First-principles data

When CoPt3O6 (space group Cmmm) is calculated with r2SCAN+U, the net magnetization is 0.00 μ_B/atom. Measurements on BiNiO3 (P-1) find an ordered moment of 1.76 μB (for Ni, 5 K, neutron powder diffraction). When bismuth nickelate (space group R3) is calculated with DFT (r2SCAN), the largest site-resolved magnetic moment is 1.40 μ_B, the saturation magnetization is 0.00 T and the energy change from FM to the most stable non-FM ordering is -10 meV per magnetic atom. When BaBe2N2 (space group I4/mcm) is calculated with r2SCAN+rVV10, the shear modulus is 65 GPa and the Young's modulus (Y) is 162 GPa. When TlMn3AlO8 (space group R-3m) is calculated with r2SCAN+rVV10 (remark: the magnetic order is undecided), the largest site-resolved magnetic moment is 2.55 μ_B, the saturation magnetization is 0.57 T and the energy change from FM to the most stable non-FM ordering is 0.0 meV per magnetic atom. We ran rev-vdW-DF2 on NaBiO2 (space group Cc) and found that its formation enthalpy is -1.44 eV/atom. We ran DFT (r2SCAN) on Cs2PtSb2 (space group Cmmm) (remark: the magnetic order is undecided) and found that its largest site-resolved magnetic moment is 0.17 μ_B, its saturation magnetization is 0.00 T, its unsigned degree of spin polarisation at EF is 0.0 % and its energy change from FM to the most stable non-FM ordering is -3 meV per magnetic atom. When LiMgGaF6 (space group P42nm) is calculated with DFT (r2SCAN), the B0 is 86 GPa. We ran hybrid DFT (HSE06) on beryllium sulfate (space group Cc) and found that its theoretical E_gap is 8.81 eV. We ran DFT (PBE) on potassium cadmium fluoride (space group Im-3) and found that its net magnetization is 0.00 μ_B/atom. We ran derived from r2SCAN and from the RPA on formation and cohesion (on PBE's orbitals) on ScZrN2 (space group P4/mmm) and found that its RPA correction to E_form is 0.13 eV/atom. When NaBeP (space group P-6m2) is calculated with r2SCAN+rVV10, the formation enthalpy is -0.56 eV/atom. We ran r2SCAN+rVV10 on LaRhSe (space group P2_13) and found that its net magnetization is 0.00 μ_B/atom. We ran DFT (r2SCAN) on La2MnTiO6 (space group P2_1/c) and found that its formation enthalpy is -3.34 eV/atom. We ran DFT (r2SCAN) on ordered Cs0.5K0.5HgF3 (space group P4/mmm) and found that its atomic volume is 18.8 Å³ per atom. We ran DFT (r2SCAN) on Pt2CuGa (space group Fm-3m) and found that its density is 15.59 g/cm^3, its E_hull (compound itself excluded from the hull) is 53 meV/atom, its E_coh per atom is 4.99 eV/atom and its electronic density of states at the Fermi level N(EF) is 0.45 per eV per atom. We ran r2SCAN+rVV10 on Cs3CoSe3 (space group P-1) and found that its largest site-resolved magnetic moment is 2.50 μ_B, its saturation magnetization is 0.00 T and its energy change from FM to the most stable non-FM ordering is -9 meV per magnetic atom.